First-principles data

* Ga in Cmce: PBE+D3 volume 19.9 Å³/atom; vs measured: volume 19.59 Å³/atom (diffraction)
* HfTaC2 (hafnium tantalum carbide) in No. 123, SL with (m, n) = (1, 1): DFT-PBEsol volume 11.5 Å³/atom
* B2 OsSi: PET-OMAD-S (machine-learned potential) volume 12.6 Å³/atom; vs measured: OsSi (P213): volume 13.22 Å³/atom (diffraction)
* B3N2P in No. 119: MACE-MPA-0+D3(BJ) (machine-learned potential) (remark: doubtful: it relaxed to a cell whose proportions differ from the given one's by over 8%) volume 7.5 Å³/atom
* α-Sn in Fd-3m, -2% biaxial strain in the (001) plane: PET-OMAD-S (machine-learned potential) volume 34.2 Å³/atom; vs measured: unstrained Sn (Fd-3m): volume 34.19 Å³/atom (diffraction)
* L12 Pd3Pt: EAM (force field) volume 14.6 Å³/atom
* LiZnN (lithium zinc nitride) in No. 216: PET-MAD-S 1.6 (machine-learned potential) volume 9.6 Å³/atom; vs measured: volume 9.67 Å³/atom (diffraction)
* zinc-blende CdTe, under 3 GPa: Stillinger-Weber (force field) volume 31.4 Å³/atom; vs measured: CdTe (F-43m) at ambient pressure: volume 34.01 Å³/atom (diffraction)
* diamond (C): DFT (LDA) volume 5.5 Å³/atom; vs measured: volume 5.67 Å³/atom (diffraction)
* NaTlO2 (sodium thallium oxide) in No. 166, under 4.5 GPa: DFT-PBEsol volume 12.8 Å³/atom
* Na4I3F in No. 221: PET-OMAD-S (machine-learned potential) volume 29.3 Å³/atom
* Na in Im-3m, at 8 GPa: DFT-PBEsol volume 23.3 Å³/atom; vs measured: Na (Im-3m) at ambient pressure: volume 39.49 Å³/atom (293 K, diffraction)
* ε-Ti2N in P42/mnm, +0.8% uniaxial strain along [110]: GFN1-xTB (tight binding) volume 12.3 Å³/atom; vs measured: unstrained Ti2N (P42/mnm): volume 12.37 Å³/atom (diffraction)
* ordered In0.25Al0.75As in No. 160: GFN1-xTB (tight binding) volume 22.7 Å³/atom
* Mg3Sb2 (magnesium antimonide) in No. 164, under 1 GPa: DFT-PBEsol volume 25.3 Å³/atom; vs measured: Mg3Sb2 (P-3m1) at ambient pressure: volume 26.18 Å³/atom (diffraction)
* Hf2Ge (hafnium germanide) in No. 140, biaxial ε∥ = +2.4%, (001) plane: BLYP volume 20.9 Å³/atom
* ordered ZnSe0.5Te0.5 in No. 115: PET-MAD-S 1.6 (machine-learned potential) volume 25.5 Å³/atom
* beta-CoGa: DFT-PBEsol volume 11.5 Å³/atom; vs measured: volume 11.92 Å³/atom (diffraction)
* L11 NiCu in R-3m: EAM (force field) volume 11.3 Å³/atom
* marcasite-type FeSe2 in No. 58, biaxial ε∥ = -2.4%, (100) plane: WC volume 15.5 Å³/atom; vs measured: unstrained FeSe2 (Pnnm): volume 16.51 Å³/atom (148 K, diffraction)
* intermetallic TiAl in No. 141: RPBE volume 16.8 Å³/atom
* ZB InP, under 4 GPa: rSCAN volume 24.4 Å³/atom; vs measured: InP (F-43m) at ambient pressure: volume 25.27 Å³/atom (diffraction)
* 2H-SiC in No. 186, biaxial ε∥ = -1.6%, (11-20) plane: PBE+D4 volume 10.0 Å³/atom; vs measured: unstrained SiC (P63mc): volume 10.34 Å³/atom (diffraction)
* Ca3GeP in No. 221: DFT-PBE volume 31.3 Å³/atom
* HfCl2 in Fm-3m: DFT-PBEsol volume 19.2 Å³/atom
* B1 BaS: revTPSS volume 33.1 Å³/atom; vs measured: volume 32.58 Å³/atom (diffraction)
* BeZnS2 (beryllium zinc sulfide) in No. 156: DFT (LDA) volume 16.2 Å³/atom
* K2Te (potassium telluride) in No. 225: PBE+D3 volume 45.1 Å³/atom; vs measured: volume 46.50 Å³/atom (diffraction)
* alpha-GeTe in R3m, at 3 GPa: AM05 volume 24.8 Å³/atom; vs measured: GeTe (Fm-3m) at ambient pressure: volume 27.27 Å³/atom (diffraction)
* 2H-Si, uniaxial strain ∥ [11-20]: +1.5%: DFT-PBEsol volume 20.2 Å³/atom; vs measured: unstrained Si (Fd-3m): volume 20.02 Å³/atom (diffraction)
* Li2PtSb (lithium platinum antimonide) in No. 216: DFT-PBEsol volume 15.5 Å³/atom
* ordered Mg0.5Zn0.5O in No. 123: PW91 volume 9.9 Å³/atom